Compound, Space group, Case, Theory, Calculated band gap [eV], measured
ordered PtSe1.2Te0.8, P3m1, under 0.5 GPa, HSE06+D3(BJ), 0.0, -
LiAlSnPbO6, R3, -, hybrid DFT (HSE06), 2.7, -
La2Rh2AlSi, P4mm, -, hybrid DFT (HSE06), 0.0, -
Mg3Zn2Se2Te3, R3m, +3% biaxial strain in the (10-10) plane, DFT (r2SCAN), 1.2, -
ordered MnAs2.5P1.5, P1, -, r²SCANh, 1.0, -
AlN, F-43m, -, LAK, 4.4, "band gap 5.34 eV (zinc blende, indirect)"
Zr3Ti3Ge2P, P-62m, -, DFT-LDA, 0.0, -
Nb2Cr3Mo, R-3m, -, r²SCAN+rVV10, 0.0, -
CsGaF4, P4/mmm, -, DFT (r2SCAN), 6.3, -
ScGaAl2N4, P-42m, -, DFT (r2SCAN), 3.5, -
ordered Sc0.5Al0.5N, P4/nmm, -, SOGGA11, 0.4, -
fluorite-type SrCl2, Fm-3m, -, vdW-DF2, 4.8, band gap 7.5 eV (Cl K and L2)
ZrRu2Si, Fm-3m, using the TiRu2Si cell parameters, hybrid DFT (HSE06), 0.9, -
Heusler NbRu2Al, -, (001)-plane biaxial strain: +0.5%, PBEsol+DMFT, 0.0, -
TiRhPdCu, Pmmm, -, hybrid DFT (HSE06), 0.0, -
Ti3MoW2Ge2Si, Amm2, -, WC, 0.0, -
In2Al4P3As3, P3m1, on the lattice of Ga2Al4P3As3, mBEEF, 1.9, -
Ni2B, I4/mcm, -, optB88-vdW, 0.0, "band gap 0 eV (metallic, no gap)"
TiAs2, P6422, -, PBEsol+DMFT, 0.0, -
Li7TaO6, R3, (11-20)-plane biaxial strain: -1.5%, DD-RSH-CAM, 8.1, -
MoN2, P63/mmc, -, hybrid DFT (HSE06), 1.6, -
InGa3P3As, Amm2, -, PBEsol+D3+SOC, 0.8, -
MoMn2O6, P-31m, -, DFT (r2SCAN), 0.0, -
TlBiCl6, P312, -, HSE06+D3, 3.0, -